{"formula": "C-type Lu2Si2O7(110) slab", "case": "10.6 Å film", "xc": "GGA-PBEsol", "calculated bandgap energy [eV]": 4.09, "experimental value": "bulk Lu2Si2O7 (C2/m): optical gap = 7.15 eV (10 K, exciton peak in synchrotron VUV luminescence excitation)"}
{"formula": "L10 PdPt", "case": "neutral Pt antisite on the Pd site, 32-atom cell", "xc": "optB86b-vdW", "remark": "doubtful", "electronic DOS in a window of about ±0.4 eV centered on the Fermi energy [states/eV per atom]": 1.548}
{"formula": "InGaO3", "sg": "R-3", "case": "(0001) surface, 9.4 Å film", "xc": "MACE-MPA-0 (machine-learned potential)", "E_surf [J m-2]": 1.16}
{"formula": "orthorhombic CaCl2", "sg": "Pnnm", "xc": "rSCAN", "calculated min. direct gap [eV]": 6.023, "experimental value": "band gap = 10.5 eV (single crystal, XPS and quantum yield)"}
{"formula": "TiNbGe2", "sg": "Cmmm, no. 65", "xc": "AM05", "electronic DOS in a window of about ±0.4 eV centered on the Fermi energy [states/eV per atom]": 0.589}
{"formula": "ordered MgSn0.5Si0.5N2", "sg": "I-4, no. 82", "case": "neutral interstitial Mg, 32-atom cell, from the pure elements", "xc": "GGA-PBEsol", "energy of formation [eV]": 5.01}
{"formula": "MnS", "sg": "I-4m2, no. 119", "xc": "r²SCAN", "maximum spin magnetic moment on a single atom [μB]": 4.127, "experimental value": "MnS (α, Fm-3m): ordered moment = 5 μB (for Mn, 4.2 K)"}
{"formula": "ordered Hf0.5Zr0.25Ti0.25O2", "sg": "P-42m, no. 111", "case": "neutral O-site vacancy (4-fold site), 24-atom cell, from the pure elements", "xc": "SevenNet-l3i5+D3(BJ) (machine-learned potential)", "energy of formation [eV]": 6.04}
{"formula": "FePd", "sg": "R-3m, no. 166", "xc": "GGA-PBEsol", "cell volume per atom [Å3/atom]": 13.3}
{"formula": "CuSnF6", "sg": "P-1, no. 2", "case": "Pb substitutional on Sn, 1 in 4", "xc": "LDA+U", "calculated E_LUMO − E_HOMO [eV]": 1.849}
{"formula": "B1 PbS", "xc": "GGA-PBE", "cell volume per atom [Å3/atom]": 27.6, "experimental value": "volume = 25.98 Å³/atom (200 K, diffraction)"}
{"formula": "IrSn2(110) slab", "sg": "Fm-3m, no. 225", "case": "6.7 Å film", "xc": "GGA-PBEsol", "remark": "doubtful", "electronic DOS in a window of about ±0.2 eV centered on the Fermi energy [states/eV per atom]": 0.494}